Simulation summary

[PBE] Sr2SbVO6 in Pm, +2% uniaxial strain along [100], other dimensions held: density of states within about 0.2 eV of the Fermi energy = 0.171 states/eV per atom, spin polarization near the Fermi level = 71.18 %, largest local spin magnetic moment μ_spin = 0.625 μB, strain energy = 2.030 meV per atom, tension-positive uniaxial stress = 2.251 GPa
[PBEsol] ErMg2 Laves phase: cell volume per atom = 26.1 Å³/atom [observed: volume = 25.20 Å³/atom (diffraction)]